Task: estimate the HSE12s result for the point defect Vac<sub>Al</sub><sup>×</sup> (6-fold site) in Sr<sub>5</sub>Al<sub>5</sub>Sn [P-6m2] (44-atom supercell).
Answer: DOS within ~0.4 eV of E<sub>F</sub> 0.289 states/eV per atom

Q: What does r²SCAN+D3(BJ) give for the point defect Ge<sub>Sb</sub> in Mg<sub>2</sub>InSbN<sub>4</sub> [Pmn2<sub>1</sub>] (site fraction 1/4)?
A: The ΔE<sub>sub</sub> is 0.65 eV.

Task: estimate the r2SCAN meta-GGA result for FeW<sub>7</sub>B<sub>4</sub> [Imma] (pair in the middle configuration) (remark: doubtful: the cell, or its vacuum, may be too small for this result).
Answer: pair interaction energy E<sub>int</sub> (negative values indicate attraction) 0.117 eV

Task: estimate the SG4 result for Ti<sub>4</sub>Co<sub>7</sub>Ge<sub>6</sub> [Im-3m].
Answer: DOS within ~0.4 eV of E<sub>F</sub> 0.770 states/eV per atom

Task: estimate the HSEsol+SOC result for Pb<sub>3</sub>Zn<sub>2</sub>S<sub>5</sub> (010) [C2/m] (film 6.1 angstroms in thickness).
Answer: IP 5.52 eV

Q: What does DFT (PBEsol) give for the (110) surface of Fe2CoPt2Ni [P4mm] (7.5 Å film)?
A: The vacuum work function is 5.01 eV.

Task: estimate the r²SCAN+SOC result for AgCuZn<sub>2</sub> (100) [I-4m2] (film 7.4 angstroms in thickness).
Answer: DOS within ~0.2 eV of E<sub>F</sub> 0.300 states/eV per atom

Q: What does TASK give for SrMgSi (100) [Pnma] (film 15.5 angstroms in thickness)?
A: The calculated band-gap energy is 0.39 eV.

Task: estimate the HSE06 hybrid DFT result for a thin film exposing the (101) face of Ra<sub>2</sub>TeH<sub>2</sub> (thickness ≈ 8 Å, indices referred to the ordered cell).
Answer: calculated smallest valence-to-conduction band gap at the same k-point 2.267 eV

Q: What does MACE-MPA-0 (machine-learned potential) give for Ca6ZnGa [I4/mmm]?
A: The ΔH<sub>f</sub> is -0.19 eV per atom.

Q: What does r2SCAN meta-GGA give for TiNi<sub>3</sub>Al<sub>4</sub> (100) [I4/mmm] (film 7.7 angstroms in thickness)?
A: The surface energy is 1.85 J/m².

Task: estimate the r2SCAN meta-GGA result for the point defect Vac<sub>Ti</sub><sup>×</sup> in Ti<sub>2</sub>AlC [R-3m] (28-atom supercell).
Answer: DOS within ~0.4 eV of E<sub>F</sub> 0.480 states/eV per atom

Q: What does r2SCAN meta-GGA give for Ta substituting for Nb in Nb2MoNi [P4/mmm] (1 in 16)?
A: The DOS within ~0.4 eV of E<sub>F</sub> is 0.818 states/eV per atom.

Q: What does BEEF-vdW give for a neutral Ni-on-Mn antisite in Ac2MnNiO6 [C2/m] (40-atom cell, from the pure elements) (remark: doubtful: it includes the strain energy of another functional's geometry)?
A: The defect formation enthalpy ΔH<sub>f</sub> is 3.31 eV.

Task: estimate the DFT (PBEsol) result for the point defect Sn<sub>Sb</sub> in Rb<sub>3</sub>Na<sub>2</sub>AuSb<sub>2</sub> [R-3m] (site fraction 1/8) (remark: doubtful).
Answer: net μ<sub>spin</sub> per cell 0.499 μ_B and max. atomic spin moment m<sub>s</sub> 0.088 μ_B

Q: What does DFT (PBEsol) give for YBiV<sub>2</sub>O<sub>8</sub> [I-4m2]?
A: The calculated largest energy gap near the Fermi level is 2.703 eV and the calculated energy gap between occupied and unoccupied states is 2.703 eV.
Experiment gives Bi0.5Y0.5VO4 (alloy, I41/amd) a band gap of 2.7 eV (diffuse reflectance onset).